Computed values

bytízite (Cu3SbSe3) by r2SCAN meta-GGA → cell parameter a 8.010 Å, b 10.606 Å, c lattice constant 6.832 Å [measured: a = 7.987, b = 10.614, c = 6.837 Å (diffraction, on the paper's own axes)]
FeSi-type CrSi by PBE0 → cell parameter a 4.654 Å [measured: a = 4.62 Å (B20 (FeSi type))]